ilmenite-type zinc metastannate (R-3) by SCAN => calculated band gap 1.97 eV [experiment: optical gap = 3.7 eV (at an unstated temperature, by optical absorption)]
B33 ZrNi(001) slab, thickness t = 10.2 Å by LDA (remark: doubtful: it includes the strain energy of another functional's geometry) => surface energy σ 2.20 J/m²
orthorhombic ordered Sn0.25Si0.75(010) slab (Fmm2), H-passivated thin film, t = 9.6 Å by PBE => ionization potential 4.52 eV
PtTe2 (platinum ditelluride), Ta_Pt defect in a sheet, 1 of 12 replaced by PBE => ionization potential 4.30 eV